Rb2NaLiZn2O4 [Cm] by HSE06 hybrid DFT => calculated band gap Eg 3.30 eV
W2Au3Zn [P4/mmm] by PET-OMat-S (machine-learned potential) => Hill shear modulus 43.33 GPa, E_Hill 119.8 GPa, C11 252.6 GPa, C12 116.9 GPa, C13 154.4 GPa, C33 182.9 GPa
NiTi [P21/m], +1% uniaxial strain along [100] by GGA-PBEsol (remark: without LO-TO splitting) => highest Γ-point phonon frequency 254 cm-1
In5P2AsSb2 [R3m] by MACE-MPA-0 (machine-learned potential) => formation energy per atom -0.15 eV per atom
Ba4Te3O [Pm-3m] by optB86b-vdW => atomic volume 38.8 Å³ per atom
Rb2CdZnP2 [P-6m2] by GGA-PBEsol => formation energy per atom -0.34 eV per atom
ordered WS1.25Se0.75 [P3m1], pressurized to 1 GPa by rVV10 => wavenumber of the lowest-lying optical phonon at the Brillouin zone centre (negative if imaginary) 17.61 cm-1
SrSc2O4 [Ama2], biaxial ε∥ = -0.5%, (010) plane by r²SCAN+SOC => atomic volume 16.9 Å³ per atom
cubic BaF2 [Fm-3m], initial structure: C2/m by GGA-PBEsol => calculated band gap Eg 6.83 eV; vs lab value: band gap = 10.5 eV
NaLi2VO4 [I-42m] by GGA-PBEsol (remark: doubtful: two programs disagree under PBEsol) => optical birefringence (extraordinary minus ordinary) 0.036
La2TiNbGe2 [P-4m2], -1% biaxial strain in the (001) plane by HISS (remark: without LO-TO splitting) => highest Γ-point phonon frequency 286 cm-1
KCd4Sb3 [P4/mmm] by HSE06 hybrid DFT => formation energy per atom -0.25 eV per atom
La2C [P4/mmm] by DFT-LDA => DOS near EF (about ±0.2 eV) 0.786 states/eV per atom, mean Fermi velocity ⟨vF⟩ 3.970 10⁵ m/s
SiGe3N4O2 [P1] by r²SCAN+D3(BJ)-ATM => formation energy per atom -0.94 eV per atom
Ag3PtCu2Al2 [Fmmm] by HSE06 hybrid DFT => calculated band gap Eg 0.00 eV
V5Pt [P-1] by r2SCAN meta-GGA => DOS near EF (about ±0.4 eV) 0.810 states/eV per atom